{"compound": "MgSn2As2", "space_group": "R-3m", "system": "(11-20) surface, 8.1 Å film", "method": "HSE", "computed VBM–CBM gap [eV]": 0.34}
{"compound": "HoNi2Ge2", "space_group": "I4/mmm", "method": "HSE", "remark": "not the ground state", "computed VBM–CBM gap [eV]": 0.00}
{"compound": "Pb4CdS5", "space_group": "I4", "system": "(110) surface, 12.9 Å film", "method": "HSE", "computed VBM–CBM gap [eV]": 2.03}
{"compound": "AuCu2Zn", "space_group": "I4/mmm", "system": "(100) surface, 3.8 Å film", "method": "HSE", "computed VBM–CBM gap [eV]": 0.00}
{"compound": "Ti₃Sb(101)", "space_group": "I4/mcm, no. 140", "system": "thickness t = 9.3 Å", "method": "HSE", "computed VBM–CBM gap [eV]": 0.00, "measured": "bulk Ti3Sb (Pm-3n): band gap = 0 eV (a metal, no gap)"}
{"compound": "Zn₄Ni₅Ir(110)", "space_group": "P4/mmm, no. 123", "system": "thickness t = 5.6 Å", "method": "HSE", "computed VBM–CBM gap [eV]": 0.00}
{"compound": "SnZr₂Mg(100)", "space_group": "I4/mmm, no. 139", "system": "thickness t = 8.6 Å", "method": "MS1", "computed VBM–CBM gap [eV]": 0.00}
{"compound": "Sr3CaZn4O8", "space_group": "Pm", "method": "vdW-DF-cx", "computed VBM–CBM gap [eV]": 2.30}
{"compound": "BaScAs", "space_group": "P4/nmm", "system": "(101) surface, 15.9 Å film", "method": "HISS", "computed VBM–CBM gap [eV]": 0.00}
{"compound": "Zn₉Sc₂Ca(100)", "space_group": "C2/m, no. 12", "system": "thickness t = 12.8 Å", "method": "HISS", "computed VBM–CBM gap [eV]": 0.00}
{"compound": "Al₂GaV₅(100)", "space_group": "I4/mmm, no. 139", "system": "thickness t = 7.3 Å", "method": "r²SCAN", "computed VBM–CBM gap [eV]": 0.00}
{"compound": "CaCs₂Cl₂I₂(100)", "space_group": "I4/mmm, no. 139", "system": "thickness t = 13.5 Å", "method": "HSE", "computed VBM–CBM gap [eV]": 4.64}
{"compound": "AgNbHf(100)", "space_group": "P4/nmm, no. 129", "system": "thickness t = 5.1 Å", "method": "HSE", "computed VBM–CBM gap [eV]": 0.00}
{"compound": "Ga₆AgSr", "space_group": "P4/mmm, no. 123", "method": "GGA-PBEsol", "computed VBM–CBM gap [eV]": 0.00}
{"compound": "Al₂Y₄La(10-11)", "space_group": "R-3m, no. 166", "system": "thickness t = 9.0 Å", "method": "HISS", "computed VBM–CBM gap [eV]": 0.00}
{"compound": "Cs₂TeCl₄Br₂", "space_group": "I4/mmm, no. 139", "method": "DSH", "computed VBM–CBM gap [eV]": 4.48}
{"compound": "MgTiAu4", "space_group": "P4/mmm", "system": "(110) surface, 7.2 Å film", "method": "r²SCAN+SOC", "computed VBM–CBM gap [eV]": 0.00}
{"compound": "CuYSi₃(110)", "space_group": "P2/m, no. 10", "system": "thickness t = 8.4 Å", "method": "HSEsol", "computed VBM–CBM gap [eV]": 0.00}
{"compound": "CdTlRbSe₂", "space_group": "C2/m, no. 12", "method": "HISS", "computed VBM–CBM gap [eV]": 2.13}
{"compound": "Al₂MnGe(001)", "space_group": "Cmcm, no. 63", "system": "thickness t = 3.9 Å", "method": "HSE", "computed VBM–CBM gap [eV]": 0.00}
{"compound": "Y₂Ge₃N₄O₃", "system": "(100)-oriented film, about 8 Å thick, orientation given in the ordered crystal's axes, with phosphorus in place of the outermost nitrogen", "method": "HSE", "computed VBM–CBM gap [eV]": 0.73}
{"compound": "PdMg₂(101)", "space_group": "I4/mcm, no. 140", "system": "thickness t = 10.5 Å", "method": "r²SCAN", "computed VBM–CBM gap [eV]": 0.00}
{"compound": "ZnMgSi₂O₆(001)", "space_group": "C2/c, no. 15", "system": "thickness t = 5.0 Å", "method": "HSE", "computed VBM–CBM gap [eV]": 4.55}
{"compound": "Hf2PdGe2", "space_group": "P4/mbm", "system": "(100) surface, 9.8 Å film", "method": "r²SCAN", "computed VBM–CBM gap [eV]": 0.00}
{"compound": "Ga₂CaSr(010)", "space_group": "Amm2, no. 38", "system": "thickness t = 4.1 Å", "method": "r²SCAN", "computed VBM–CBM gap [eV]": 0.00}
{"compound": "AgAu₅Sc₆", "system": "(010)-oriented film, ~7 Å slab cut parallel to {110} of the cubic parent structure, with Pd occupying the outermost Au sites", "method": "HSE", "computed VBM–CBM gap [eV]": 0.00}
{"compound": "GeSi₃(001)", "space_group": "Pmmn, no. 59", "system": "film thickness: 5.5 Å, termination: H", "method": "HSE", "computed VBM–CBM gap [eV]": 2.71}
{"compound": "ZrHfCu₄Se₆", "space_group": "Pm, no. 6", "method": "HSE06+D3(BJ)", "computed VBM–CBM gap [eV]": 1.08}
{"compound": "Li₃Cs₂Br₅(010)", "space_group": "C2/m, no. 12", "system": "thickness t = 4.3 Å", "method": "HSE", "computed VBM–CBM gap [eV]": 5.65}
{"compound": "Ir₅Ti₄Sc", "space_group": "P4/mmm, no. 123", "method": "DFT-LDA", "computed VBM–CBM gap [eV]": 0.00}
{"compound": "In5P3As2", "space_group": "C2", "system": "(100) surface, 18.8 Å film", "method": "HSE", "computed VBM–CBM gap [eV]": 1.34, "measured": "In5P3As2 (alloy, F-43m): band gap = 0.93 eV (film, 4 K, photoluminescence)"}
{"compound": "RuUB₄(010)", "space_group": "Cmmm, no. 65", "system": "thickness t = 9.3 Å", "method": "HISS", "computed VBM–CBM gap [eV]": 0.00}